Computed values

| crystal | symmetry | case | functional | remark | result | lab value |
|---|---|---|---|---|---|---|
| Zr2Hf2S5Se3 | Cm | - | PBE+D3(BJ) | - | hole mass (harmonic mean over directions) 0.328 m_e | - |
| (100) Hg3Cd2Se2Te3 surface | Imm2 | 4.5-Å-thick slab | DFT (PBEsol) | - | mean distance to the nearest neighbour 2.655 Å; distance between the film's outermost nuclei 2.888 Å; shortest distance between two atoms 2.572 Å | - |
| (100) indium sesquioxide surface | C2/m | 12.9-Å-thick slab | DFT (PBE) | - | ionization energy 6.49 eV | In2O3 (Ia-3): ionisation energy = 8.15 eV |
| HfZr2N3 | I4/mmm | - | PET-MAD-S 1.6 (machine-learned potential) | - | elastic constant C44 101.2 GPa; Poisson's ratio (Hill average) 0.240; longitudinal speed of sound in a polycrystal 6.495 km/s; transverse speed of sound in a polycrystal 3.799 km/s; elastic Debye temperature 548.0 K | - |
| BiSeCl | Pnma | (010) surface, 4.2 Å film | DFT (PBE) | - | mean distance to the nearest neighbour 2.595 Å; distance between the film's outermost nuclei 2.245 Å; shortest distance between two atoms 2.566 Å | - |
| titanium | - | thin film exposing the (10-10) face, approximately 10 Å thick, with Al on the outermost Ti sites | DFT (PBE) | - | work function 4.59 eV | - |
| InTi2N3 | P-3m1 | substitutional C on the N site (next to 3 In and 3 Ti), 1/12 substitution | DFT (PBEsol) | - | lattice constant a 3.070 Å; lattice constant c 7.698 Å; mean distance from the doped site to its 6 nearest neighbours 2.209 Å; change in volume per atom 0.592 % | - |
| ordered Ge1.5Si1.5N4 | R3 | neutral Si vacancy, 28-atom supercell | SCAN | - | calculated widest gap near the Fermi level 1.740 eV; calculated gap between filled and empty levels 0.596 eV | - |
| Mo2WS6 | Cm | two-dimensional structure, 3-layer | PBE+D3(BJ) | doubtful | electron affinity 4.14 eV | - |
| BiNa3O4 | P2/c | - | DFT (r2SCAN) | - | calculated widest gap near the Fermi level 2.531 eV; calculated gap between filled and empty levels 1.603 eV | band gap = 2.61 eV (monoclinic, powder) |
| B1 rubidium hydride | - | - | DFT (PBE) | - | volume 26.2 Å³/atom | volume = 27.50 Å³/atom (diffraction) |
| Bi2SbTe3 | P3m1 | neutral Sb-on-Bi antisite (site 4 of 4), 36-atom cell | PBE+D3 | - | calculated gap between filled and empty levels 0.107 eV | - |